First-principles data

compound & space group & system & method & result & measured \\
\hline
tetragonal YMnSi & P4/nmm & on the lattice of LaMnSi & vdW-DF-cx & net magnetization 0.7 Bohr magnetons per atom & - \\
YTi3Al8 & R3m & - & SOGGA & mean atomic volume 17 Å³/atom & - \\
cubic KAg$_3$ZrSe$_4$ & P$\bar{4}$3m & - & PBEsol & softest optical mode frequency at q = 0 (negative if unstable) 40.49 cm⁻¹; mean high-frequency relative permittivity 5.542; static refractive index n(0) averaged over directions 2.354; extraordinary minus ordinary refractive index 0.000 & - \\
orthorhombic vanadium pentoxide & Pmmn & - & r²SCAN+D3(BJ) & softest optical mode frequency at q = 0 (negative if unstable) 64.71 cm⁻¹; mean high-frequency relative permittivity 5.168; static refractive index n(0) averaged over directions 2.273 & electronic permittivity 4, refractive index 2.42 \\
rhombohedral Ag$_3$AuSe$_2$ & R32 & -1% uniaxial strain along [11-20] & PET-MAD-S 1.6 (machine-learned potential) & energy difference ΔE with respect to the unstrained lattice 0.184 meV per atom; σ$_{uniaxial}$ (tensile > 0) -0.214 GPa & - \\
cristobalite-type germanium dioxide & P4$_1$2$_1$2 & - & r²SCAN & mean atomic volume 15 Å³/atom & GeO2 (P42/mnm): volume 9.22 Å³/atom (diffraction) \\
monoclinic tritin tetroxide & P2$_1$/c & +2.4% biaxial strain in the (100) plane & HSE06 & calculated smallest direct gap 2.990 eV & - \\
Sc2NbGaC & P4/mmm & - & HSE06 & C$_{33}$ 367.3 GPa; C$_{44}$ 88.34 GPa; Poisson's ratio (Voigt–Reuss–Hill average) 0.206; longitudinal sound velocity v$_l$ (polycrystalline) 7.173 km/s; S-wave velocity of the polycrystalline material 4.366 km/s; Debye temperature Θ$_D$ from the average sound velocity 561.6 K & - \\